First-principles data

At the r2SCAN+rVV10 level, hexagonal MoWSeTe3 (space group P-6m2) shows a lattice parameter along the a axis of 3.479 angstrom, a unit-cell edge length c of 27.97 angstrom, a mass density of 8.402 g/cm^3 and an average nearest-neighbor distance ⟨d_NN⟩ of 2.678 angstrom.
According to PBEsol, BaCo6As2 (space group P4/mmm) has a lattice parameter along the a axis of 3.689 angstrom, a unit-cell edge length c of 9.806 angstrom, a mass density of 7.973 g/cm^3 and an average nearest-neighbor distance ⟨d_NN⟩ of 2.438 angstrom.
At the r2SCAN level, trigonal In3N2Sb (space group P31m) shows a lattice parameter along the a axis of 6.752 angstrom, a unit-cell edge length c of 6.376 angstrom, a mass density of 6.521 g/cm^3, an average nearest-neighbor distance ⟨d_NN⟩ of 2.286 angstrom, a shortest N nearest-neighbour distance of 2.140 angstrom and a d_max from N to its first coordination shell of 2.340 angstrom.
At the r2SCAN level, MnFeNi4Ga2 (space group P4/mmm) shows a lattice parameter along the a axis of 3.808 angstrom, a unit-cell edge length c of 6.519 angstrom, a mass density of 8.520 g/cm^3, an average nearest-neighbor distance ⟨d_NN⟩ of 2.493 angstrom, a shortest Mn nearest-neighbour distance of 2.533 angstrom and a d_max from Mn to its first coordination shell of 2.693 angstrom.
At the HSE06 level, BaAu2P4 (space group Fddd) shows a lattice parameter along the a axis of 6.390 angstrom, a unit cell dimension b of 9.092 angstrom, a unit-cell edge length c of 22.50 angstrom, a mass density of 6.657 g/cm^3, an average nearest-neighbor distance ⟨d_NN⟩ of 2.411 angstrom and a shortest P nearest-neighbour distance of 2.196 angstrom. Experimentally, BaAu2P4 (Fddd) has a = 6.517, b = 8.867, c = 21.844 Å (293 K, diffraction, on the paper's own axes).
According to r2SCAN, PbB2HfO6 (space group R-3) has a lattice parameter along the a axis of 5.062 angstrom, a unit-cell edge length c of 16.54 angstrom, a mass density of 6.831 g/cm^3 and an average nearest-neighbor distance ⟨d_NN⟩ of 1.569 angstrom.
At the r2SCAN level, monoclinic Ni2Co2Ti3ZrGe4 (space group Pm) (pressurized to 1.5 GPa) shows a lattice parameter along the a axis of 6.300 angstrom, a unit cell dimension b of 3.760 angstrom, a unit-cell edge length c of 7.083 angstrom, a mass density of 7.527 g/cm^3, an average nearest-neighbor distance ⟨d_NN⟩ of 2.443 angstrom and a shortest Ge nearest-neighbour distance of 2.332 angstrom.
According to PBEsol, Co4Pd3Ni3 (space group P3m1) (-1% uniaxial strain along [11-20]) has a lattice parameter along the a axis of 2.582 angstrom, a unit-cell edge length c of 20.62 angstrom, a mass density of 10.27 g/cm^3, an average nearest-neighbor distance ⟨d_NN⟩ of 2.460 angstrom, a shortest Co nearest-neighbour distance of 2.402 angstrom and a d_max from Co to its first coordination shell of 2.613 angstrom.